According to PBEsol, ordered Mg₀.₂Zn₀.₈O (space group Cm, #8) has a volume of 11.8 Å³ per atom. According to Stillinger-Weber (force field), Zn4S3Se (space group Pm) has a volume of 20.6 Å³ per atom. At the PBEsol level, CGe₄Pb₃Sn₂ (space group Imm2, #44) shows a volume of 27.4 Å³ per atom. At the optB88-vdW level, HgTeTl (space group Pnma, #62) shows a volume of 32.5 Å³ per atom. At the SevenNet-0 (machine-learned potential) level, Be₂ScSi₂Ti (space group P-3m1, #164) (at 4 GPa) shows a volume of 13.3 Å³ per atom. At the MACE-MPA-0 (machine-learned potential) level, CoMnSb (space group I-4m2) (remark: not the ground state) shows a volume of 16.8 Å³ per atom. According to PBE, ordered Sn₀.₅Si₀.₅O₂ (space group C2, #5) ((100) in-plane biaxial strain of +3%) has a volume of 19.3 Å³ per atom. At the PBEsol level, CrO₆Te (space group P4mm, #99) (at 20 GPa) shows a volume of 11.6 Å³ per atom. At the PBEsol level, Se₁₀Ta₃V (space group Cm, #8) shows a volume of 28.1 Å³ per atom. At the PET-OMat-S (machine-learned potential) level, zinc-blende AlN shows a volume of 10.7 Å³ per atom. As measured, AlN (P63mc) has a volume of 10.43 Å³/atom (diffraction). According to PBE+U, Ag₃LuO₁₂V₄ (space group C2/m, #12) has a volume of 11.1 Å³ per atom. At the MEAM (force field) level, CoFe (space group Imma) (remark: doubtful: it relaxed to a cell whose proportions differ from the given one's by over 8%) shows a volume of 11.6 Å³ per atom. Measurements on CoFe (Pm-3m) find a volume of 11.66 Å³/atom (diffraction). At the GFN1-xTB (tight binding) level, CSi₃ (space group P-4m2, #115) shows a volume of 16.0 Å³ per atom. According to PBEsol, CN₂Ti₂Zr (space group P3m1, #156) (+2% strain applied along the [1-100] axis) has a volume of 10.5 Å³ per atom. At the LDA level, Ni2Al (space group P-3m1) (+1.5% uniaxial strain along [11-20]) shows a volume of 10.8 Å³ per atom. At the PBE level, Au₆KRbS₄ (space group Cm, #8) (-0.75% strain applied along the [001] axis) shows a volume of 29.0 Å³ per atom.